crystal; symmetry; measured; method; volume [Å³/atom]
YRh2Si2; I4/mmm; -; r2SCAN; 16
manganese iron oxide MnFeO2; Fdd2; -; r2SCAN+U; 13
LiOH; P4mm; LiOH (P4/nmm): volume 9.08 Å³/atom (diffraction); r2SCAN+rVV10; 8
sodium tin arsenide NaSn2As2; R-3m; volume 25.55 Å³/atom (diffraction); r2SCAN+rVV10; 25
VO(PO4)·H2O; P2_1; -; r2SCAN+D4; 11
lithium rhodium boride LiRh3B; Pm-3m; -; r2SCAN; 13
hafnium platinum germanide HfPtGe; P-62m; -; r2SCAN; 17
potassium phosphide K3P; P6_3cm; -; HSEsol; 34
MgInAlS4; I-4; -; PBE; 24
Tl2VBr5; Cmcm; -; r2SCAN+U+rVV10; 32
Li2MnSn; P4/nmm; -; r2SCAN; 17
Mn5NiGa3 intermetallic; C2/m; -; PBE; 13
EuRhAsH; P4/nmm; -; r2SCAN; 17
alpha-SnS; -; volume 24.19 Å³/atom (diffraction); r2SCAN; 26
Ti5In intermetallic; Cmmm; -; r2SCAN; 18
RbPd2Tl2 intermetallic; I4/mmm; -; r2SCAN; 26